1. Pr2Co2Al (space group Immm): DFT-PBE compression modulus 80 GPa
2. MnRhAl<sub>2</sub> (space group I4/mmm, no. 139): DFT (r2SCAN) crystal density 6.44 g/cm^3, signed distance to the hull of all other phases (positive above) 53 meV/atom, cohesive energy 4.66 eV atom⁻¹, D(E<sub>F</sub>) 0.39 per eV per atom
3. AgCoF<sub>3</sub> (space group R-3c, no. 167): r2SCAN+U computed E<sub>g</sub> 2.00 eV
4. TlAuS<sub>2</sub> (space group P2<sub>1</sub>/c, no. 14): r2SCAN+rVV10 net magnetic moment μ 0.00 μB per atom
5. CsFeO<sub>2</sub> (space group I-42d, no. 122): PBE0 largest atomic magnetic moment 3.71 μ_B, saturation magnetization 0.00 T, energy by which FM order is favored over the best competing order -333 meV per magnetic atom [observed: CsFeO2 (Pbca): ordered moment = 3.9 μB (for Fe, neutron powder diffraction)]
6. SrRuO<sub>4</sub> (space group Cmc2<sub>1</sub>, no. 36): DFT (r2SCAN) crystal density 5.02 g/cm^3, cohesive energy 5.01 eV atom⁻¹
7. KTe (space group P63/mmc): DFT-PBE volume 43.1 A^3/atom [observed: volume = 42.70 Å³/atom (diffraction)]
8. K<sub>2</sub>O<sub>3</sub>(ClO<sub>4</sub>) (space group Pmn2<sub>1</sub>, no. 31): DFT-PBEsol formation energy from the elements -0.72 eV atom⁻¹
9. Sc<sub>2</sub>Cu<sub>2</sub>Be<sub>15</sub> (space group R-3m, no. 166): DFT-PBE volume 9.9 A^3/atom
10. Rb2KScF6 (space group R3), compare: structure: DFT (LDA) DFT-LDA bandgap E<sub>g</sub> 6.52 eV
11. CuAlS<sub>2</sub> (space group P-4m2, no. 115): DFT (r2SCAN) net magnetic moment μ 0.00 μB per atom
12. BaSnF6 (space group R-3): r2SCAN+rVV10 net magnetic moment μ 0.00 μB per atom